## tetragonal RhNi6Au in P4/mmm
PBEsol+DMFT results
computed band-gap energy: 0.0 eV

## trigonal Ni7PtSn8 in P-3m1, uniaxially strained by -1.5% along [1-100]
hybrid DFT (HSE06) results
computed band-gap energy: 0.0 eV

## hexagonal VAlO3 in P63/mmc
DFT (r2SCAN) results
atomic volume: 10 Å3/atom

## MoIr3Ni2 in C2/m
MACE-MPA-0 (machine-learned potential) results
atomic volume: 14 Å3/atom

## hexagonal Zr2Cr2AlC3 in P63/mmc
EV93 results
computed band-gap energy: 0.0 eV

## rhombohedral Li2ReO3 in R-3c
DFT (r2SCAN) results
remark: not the ground state; doubtful
formation energy from the elements: -1.8 eV per atom

## GeTe in Pm-3m
OFR2 results
atomic volume: 24 Å3/atom
experiment: GeTe (Fm-3m): volume 27.27 Å³/atom (diffraction)

## tetragonal TaPd7 in I4/mmm, +3% equibiaxial strain in (110)
optB86b-vdW results
average DOS within approximately ±0.2 eV of the Fermi level: 0.493 states/eV per atom

## orthorhombic CsO2Cl in Cmcm, -3% equibiaxial strain in (100)
r2SCAN0 results
computed direct gap Eg,dir: 5.588 eV

## rhombohedral Pd3Si4 in R-3m, +1.2% equibiaxial strain in (0001)
DFT (r2SCAN) results
lattice strain Δd/d0 of the (0001) planes: -0.972 %

## TiTaAl in P63/mmc
WC results
atomic volume: 16 Å3/atom

## Ni12AlAgCu2 in P-1, -1.5% biaxial strain in the (010) plane
hybrid DFT (HSE06) results
average DOS within approximately ±0.4 eV of the Fermi level: 0.290 states/eV per atom
spin polarization P close to the Fermi level: -27.81 %
maximum spin magnetic moment on a single atom: 0.976 μ_B

## triclinic C28H24N2O4Te4 in P-1
DD-r2SCANH results
computed band-gap energy: 2.2 eV

## rhombohedral Mg2Hg2SeTe3 in R3m
DFT-PBEsol results
remark: doubtful: it relaxed to a cell whose proportions differ from the given one's by over 8%
formation energy from the elements: -0.5 eV per atom

## CdGeP2 in P-4m2, on the lattice of CdSnP2
DFT-PBEsol results
optical reflectance for 589 nm light: 30.96 %
refractive index n (λ = 589 nm): 3.334
imaginary part of the refractive index at 589 nm: 0.730
refractive index n (λ = 193 nm): 1.073
imaginary part of the refractive index at 193 nm: 2.365
experiment: unstrained CdGeP2 (chalcopyrite, I-42d): refractive index 3.15 (at 10600 nm)

## rhombohedral CdPbCl6 in R-3
DFT (r2SCAN) results
effective mass of electrons: 0.55 m₀

## monoclinic C6H6INO in P21, external pressure of 1 GPa
rVV10 results
hole effective mass (harmonic mean over directions): 1.382 m₀

## GdVO4 in I41/amd, +1.5% uniaxial strain along [110], other dimensions held
hybrid DFT (HSE06) results
maximum spin magnetic moment on a single atom: 6.845 μ_B

## rhombohedral COTe in R3m, external pressure of 0.5 GPa
r2SCAN+D3(BJ) results
effective mass of electrons: 0.98 m₀

## monoclinic GeSi13 in Cm, uniaxially strained by -1.6% along [010]
Tersoff (force field) results
E_strained − E_unstrained: 2.257 meV per atom
uniaxial stress (tension positive): -2.196 GPa

## cubic xenon (Xe) in Fm-3m
HSE06+D3 results
atomic volume: 72 Å3/atom

## orthorhombic MgTeMoO6 in P21212, +2% equibiaxial strain in (001)
rev-vdW-DF2 results
E_strained − E_unstrained: 6.143 meV per atom
mean in-plane stress σ∥ (positive = tensile): 3.882 GPa

## monoclinic MoIrCo in P21/m
r2SCAN+rVV10 results
atomic volume: 13 Å3/atom

## trigonal Cu3Nb2S8 in P-3m1
rVV10 results
computed band-gap energy: 0.0 eV

## Fe2Ni3Cu in P4/mmm, +1.5% biaxial strain in the (110) plane, other dimensions held
DFT (r2SCAN) results
average DOS within approximately ±0.2 eV of the Fermi level: 0.639 states/eV per atom
spin polarization P close to the Fermi level: -57.89 %
maximum spin magnetic moment on a single atom: 2.913 μ_B

## orthorhombic PdGe2 in Cmce, uniaxially strained by +1.5% along [001]
CHGNet 0.3.0 (machine-learned potential) results
atomic volume: 18 Å3/atom

## rhombohedral CaPS3 in R-3
r2SCAN+D3(BJ) results
hole effective mass (harmonic mean over directions): 1.465 m₀

## orthorhombic Co4AgFe in Pmm2
DFT (LDA) results
atomic volume: 11 Å3/atom

## zincblende SiGe
DFT-PBEsol results
atomic volume: 21 Å3/atom

## triclinic C16H11IO in P1, external pressure of 2 GPa
r2SCAN+D3(BJ) results
effective mass of electrons: 2.29 m₀

## tetragonal CsCoC4O4 in I-4, -0.5% equibiaxial strain in (001)
DD-r2SCANH results
computed band-gap energy: 6.7 eV

## A15 V3Ir in Pm-3n, +4.5% shear strain between [110] and [001]
DFT-PBEsol results
E_strained − E_unstrained: 9.245 meV per atom
σ_shear: 4.945 GPa